Simulation summary

Crystal & Symmetry & System & Functional & Remark & Result & experiment \\
\hline
CdGeN$_{2}$ & #156 & - & PBE & without LO-TO splitting & highest optical phonon frequency at Γ 801 cm⁻¹ & - \\
PbP & #123 & - & PBEsol & - & mean atomic volume 24.3 Å³/atom & - \\
InN & F-43m & - & LDA & without LO-TO splitting & highest optical phonon frequency at Γ 468 cm⁻¹ & InN (F-43m): highest zone-centre phonon = 457 cm⁻¹ (film, Raman scattering) \\
GaInO$_{3}$ & #148 & - & PBEsol & - & calculated energy gap 1.39 eV & GaInO3 (β-Ga2O3 type, C2/m): band gap = 3.3 eV (approximate) \\
NiFeO$_{3}$ & #148 & - & PBE & - & mean atomic volume 9.2 Å³/atom & - \\
Ag$_{2}$NiPd & #47 & +1.6% biaxial strain in (010), no Poisson relaxation & RPBE & - & magnetic moment per atom 0.13 μB/atom & - \\
diamond cubic Si & #227 & - & PBE & - & Voigt–Reuss–Hill shear modulus 62.12 GPa; Young's modulus (Voigt–Reuss–Hill average) 151.1 GPa; stiffness matrix element C11 152.5 GPa; stiffness matrix element C12 56.69 GPa; stiffness matrix element C44 73.89 GPa & shear modulus = 64.1 GPa, Young's modulus = 165 GPa (single crystal, whisker), C11 = 165.7 GPa (cubic, single crystal), C12 = 63.5 GPa (single crystal, Debye-Sears effect), C44 = 79.5 GPa (cubic, single crystal, 298 K, picosecond acoustics) \\
Ba2LaAg3O6 & P4/mmm & - & PBEsol & - & lattice parameter a 4.093 angstrom; unit cell dimension c 12.35 angstrom; crystal density 6.689 g/cm³; mean nearest-neighbor separation 2.229 angstrom & - \\
Cd2Cu3S3Se2 & R3m & - & MACE-MPA-0 (machine-learned potential) & - & mean atomic volume 22.4 Å³/atom & - \\
orthorhombic GeS & - & biaxially strained by -1.2% in the (100) plane & rev-vdW-DF2 & - & harmonic mean of the directional hole effective masses 0.451 m_e; total energy per atom referenced to zero strain 2.291 meV per atom; direction-averaged in-plane stress σ$_{ip}$ (positive for tension) -1.362 GPa & unstrained GeS (orthorhombic layered, Pnma): hole mass = 1.59 m_e (along b, 77 K, ARPES) \\
LuAgS2 & I41/amd & +0.8% biaxial strain in the (100) plane & PBEsol & - & calculated minimum direct energy gap 2.335 eV & - \\
Al$_{4}$NiCu$_{3}$ & #146 & - & PET-OMat-S (machine-learned potential) & - & Voigt–Reuss–Hill shear modulus 23.78 GPa; Young's modulus (Voigt–Reuss–Hill average) 67.06 GPa; stiffness matrix element C11 150.2 GPa; stiffness matrix element C12 111.2 GPa; stiffness matrix element C13 109.5 GPa; stiffness matrix element C33 158.7 GPa & - \\